First-principles data

r2SCAN+D3(BJ)-ATM run on wurtzite MgSe in P63mc finished: theoretical band gap = 3.41 eV [experiment: MgSe (zinc blende, F-43m): band gap = 4.05 eV (300 K)]
PET-OMat-S (machine-learned potential) run on Cd6S7Zn in R3m (remark: without LO-TO splitting) finished: highest zone-center phonon = 304 cm-1
DFT-r2SCAN run on Hg2Zn3SSe4 in R3m, +3.6% biaxial strain in the (11-20) plane finished: volume = 25.7 Å³/atom
RPA@PBEsol run on CrMn2Ru in Fm-3m (remark: doubtful: it includes the strain energy of another functional's geometry) finished: formation energy = 0.01 eV/atom
DFT-PBEsol run on KCd2InSe4 in I-42m (remark: doubtful: it relaxed to a cell whose proportions differ from the given one's by over 8%) finished: bulk modulus = 31 GPa
DFT-PBEsol run on BaSnZn in C2/m (remark: doubtful) finished: volume = 27.7 Å³/atom [experiment: BaSnZn (P63/mmc): volume = 31.37 Å³/atom (diffraction)]
DFT-r2SCAN run on Mg2N4SiSn in I-42m, -1.5% uniaxial strain along [100] finished: static dielectric constant = 8.9
HSE12 run on Cu2Se4ZnZr in I-42m, +3% shear strain between [001] and [100] finished: theoretical band gap = 2.12 eV